First-principles data

Calculations on chalcopyrite silver indium selenide in I-42d with DFT (r2SCAN) yield a lattice thermal conductivity along a at 300 K by the Boltzmann equation in r2SCAN of 0.80 W/(m K), a lattice thermal conductivity along b at 300 K by the Boltzmann equation in r2SCAN of 0.80 W/(m K), a lattice thermal conductivity along c at 300 K by the Boltzmann equation in r2SCAN of 0.84 W/(m K), a free path beyond which half of the heat is carried at 300 K by the Boltzmann equation in r2SCAN of 24.3 nm, a mean lattice thermal conductivity with one isotope of each element at 300 K by the Boltzmann equation in r2SCAN of 0.82 W/(m K) and a share of the heat-carrying phonons' scattering that is by four-phonon collisions at 300 K by the Boltzmann equation in r2SCAN of 40.9 %. In experiments on it, the thermal conductivity is 3 W/(m K) (298 K) and the thermal conductivity is 0.99 W/(m K) (polycrystal, 300 K).
Calculations on Gd2CCl in P6_3/mmc with DFT (r2SCAN) yield a magnetic moment of 3.67 μB/atom.
Calculations on the (11-22) surface of SbSe2 in P-3m1 with r2SCAN+rVV10 yield a work function of 4.67 eV.
With r2SCAN+rVV10, we obtain for RbSc3Te4 in P6_3/mmc a volume of 29.2 Å³/atom.
With DFT (r2SCAN), we obtain for KNb4O4F2 in P4/mmm a formation energy of -2.37 eV/atom.
Calculations on CdGa4As4S in Cm with r2SCANh, of the electrons alone, at long wavelengths yield a birefringence of 0.037 and a refractive index of 3.090.
Calculations on La2Fe2Si2N in C2/m with DFT (r2SCAN) yield a magnetic moment of 0.00 μB/atom.
With r2SCAN, of the electrons alone, at long wavelengths, we obtain for La3InTe6 in P-1 a birefringence of 0.419 and a refractive index of 3.265.